Zn3BeS4 [I-42m, #121], Al substitutional on Zn, defect at 4d (0, 0.5, 0.25), synthesis conditions under which it forms most readily
functional: r2SCAN with HSE06 band edges
remark: further charges may be stable
defect formation energy at the valence band maximum (q = +1): -2.06 eV
defect formation energy at the valence band maximum (q = -1): 5.09 eV
defect formation energy at the valence band maximum (q = -3): 13.87 eV

CuIr2O6 [P42/mnm, #136], (001) surface plane, terminated by a half layer of CuO2, with IrO2 beneath
functional: r²SCAN
surface formation energy: 1.7 J m-2

Mg2Si [Pnma, #62], (001) surface plane, Mg-terminated, with Si beneath
functional: r²SCAN
Δz of surface Mg (positive away from the slab center): -0.24 Å

UNi2B2C [I4/mmm, #139], (112) surface plane, B-terminated, with UNi2C beneath
functional: r²SCAN
tensile surface stress τ averaged over in-plane directions: 1.8 N/m

InSiTe [R-3m], Te vacancy
functional: r2SCAN+rVV10 with HSE06 band edges
(0/-) defect level above the top of the valence band: 0.81 eV
(0/-) defect level below the bottom of the conduction band: 0.09 eV

CaScO(BO3) [Pnma, #62], (110) surface plane, terminated by a half layer of O, with B beneath, from the bulk band edges
functional: HSE06
ionization potential (IP): 6.5 eV

Ba2Zn4GaSi3 [P-4m2, #115], silicon–zinc anti-site defect pair, charge: 0
functional: r²SCAN
site-exchange energy for two neighboring atoms: 0.00 eV

TaPt3 [Pmmn, #59], (001) surface plane, terminated by 2 Pt, with TaPt beneath
functional: r²SCAN
workfunction: 5.2 eV

α-Al2O3, La substitutional on Al
functional: HSE06
no-phonon line energy for electron trapping by the defect in charge state +1: 7.36 eV
E_rel (e⁻ capture at q = +1): 1.54 eV
mean energy of the phonons coupled to electron capture by a center of charge +1: 89 meV
lower bound on the Huang–Rhys factor S for electron capture in charge state +1: 17.3
classical activation energy for non-radiative electron capture by a centre of charge +1: 5.50 eV
emission maximum assuming radiative electron capture by a center of charge +1: 5.82 eV

CuHg2AlSe4 [I-4, #82], Cu-on-Al antisite defect, at the defect's most favorable μ limit
functional: r2SCAN+rVV10 with HSE06 band edges
remark: further charges may be stable
defect formation energy at the valence band maximum (q = -1): 0.87 eV
defect formation energy at the valence band maximum (q = -2): 1.84 eV

Pd3Te4 [C2/m, #12], (001) surface plane, Pd-terminated, with Te beneath
functional: r²SCAN
workfunction: 4.7 eV

monoclinic Ba2CoSi2O7, (010) surface plane, terminated by 2 Ba, with 2 O beneath, from the bulk band edges
functional: HSE06
ionization potential (IP): 3.5 eV

AgCuHgSiSe4 [I-4, #82], Ag vacancy, at the defect's most favorable μ limit
functional: r2SCAN with HSE06 band edges
defect formation energy at the valence band maximum (q = 0): 0.81 eV
defect formation energy at the valence band maximum (q = -1): 0.85 eV

Ti3Cu3O [Fd-3m], (100) surface, ending in half a plane of Cu2O2 over 2 Cu
functional: r²SCAN
workfunction: 4.3 eV

Ag2MgSnS4 [I-4, #82], Sn-on-Mg antisite defect
functional: r2SCAN with HSE06 band edges
remark: further charges may be stable
number of unpaired electrons (q = +2): 0.00
number of unpaired electrons (q = +1): 1
number of unpaired electrons (q = 0): 0.00

Ti2Al0.25Sn0.75C [P63/mmc, #194], disordered solid solution
functional: r²SCAN
V/N: 15 Å³ per atom

LaCoAl4 [Pmma, #51], (100) surface plane, terminated by a half layer of Al, with LaCoAl beneath
functional: r²SCAN
workfunction: 3.9 eV

Mg4Se3S [Pmn21], F on Se's site, site 4b at 0.25 0.33 0.12
functional: r2SCAN+rVV10 with HSE06 band edges
number of unpaired electrons (q = +1): 0.00
number of unpaired electrons (q = 0): 1
number of unpaired electrons (q = -1): 0.00

Ag2VO2(AsO4) [P-1], interstitial H
functional: HSE06
(+/0) defect level above the top of the valence band: 1.99 eV
(+/0) defect level below the bottom of the conduction band: 0.91 eV

hexagonal GaN, Li substitutional on Ga next to a Li substitutional on Ga
functional: HSE06
remark: Li_Ga–Li_Ga(-4) may not be converged
E_bind (Fermi energy at the conduction band edge, isolated defects minus complex): -1.99 eV

C10H8Br2CdN2 [Pban, #50]
functional: r2SCAN+rVV10
exfoliation energy: 17.4 meV/Å^2
E_exf: 34 meV atom⁻¹
monolayer IP: 5.48 eV
monolayer electron affinity: 3.58 eV

CaAs [P-62m, #189], Sn substitutional on As, Wyckoff site 4h, x = 1/3, y = 2/3, z = 0.22, optimal growth conditions for forming this defect
functional: r2SCAN+rVV10 with HSE06 band edges
remark: further charges may be stable
defect formation energy at the valence band maximum (q = +2): 2.03 eV
defect formation energy at the valence band maximum (q = +1): 1.56 eV
defect formation energy at the valence band maximum (q = 0): 1.67 eV
defect formation energy at the valence band maximum (q = -1): 2.12 eV

CaMg2F6 [C2/m, #12], (20-1) surface plane, F-terminated, with Mg beneath, from the bulk band edges
functional: HSE06
ionization potential (IP): 10.3 eV

BaAg2O2 [I41/amd, #141], Ag-on-Ba antisite defect
functional: DD-RSH-CAM
(-/2-) defect level above the top of the valence band: 3.33 eV
(-/2-) defect level below the bottom of the conduction band: 0.43 eV
(2-/3-) defect level above the top of the valence band: 3.40 eV
(2-/3-) defect level below the bottom of the conduction band: 0.36 eV

SbAs3Se6 [P21/m, #11], As vacancy, 2e site (0.59, 0.25, 0.63)
functional: HSE06
(+/3-) defect level above the top of the valence band: 0.40 eV
(+/3-) defect level below the bottom of the conduction band: 0.54 eV

antiperovskite Fe3RhN [Pm-3m], (100) surface, ending in Fe2N over FeRh
functional: r²SCAN
workfunction: 4.1 eV

baddeleyite-type HfO2, Ta interstitial
functional: r2SCAN with HSE06 band edges
number of unpaired electrons (q = +5): 0.00
number of unpaired electrons (q = +4): 1
number of unpaired electrons (q = +2): 1
number of unpaired electrons (q = +1): 0.00
number of unpaired electrons (q = 0): 1
number of unpaired electrons (q = -1): 0.00

La3Nb2N6 [I4/mmm, #139], (103) surface plane, La-terminated, with 2 N beneath
functional: r²SCAN
Δz of surface La (positive away from the slab center): -0.18 Å

SrCu2O2 [I41/amd, #141], (100) surface plane, terminated by a half layer of Cu, with SrCuO2 beneath, from the bulk band edges
functional: HSE06
ionization potential (IP): 4.4 eV

ZnTaO3F [P-1, #2], F vacancy
functional: DD-RSH-CAM
remark: further charges may be stable
(+/-) defect level above the top of the valence band: 6.12 eV
(+/-) defect level below the bottom of the conduction band: 1.79 eV

Nb3Si2 [P4/mbm, #127], (100) surface plane, terminated by a half layer of Nb, with Si beneath
functional: r²SCAN
tensile surface stress τ averaged over in-plane directions: 2.2 N/m

Mg3CdTe4 [P-4m2]
functional: r2SCAN+rVV10
calculated lowest direct energy gap with spin–orbit effects: 2.21 eV
observed: Mg3CdTe4 (alloy, F-43m): band gap 2.8 eV (film)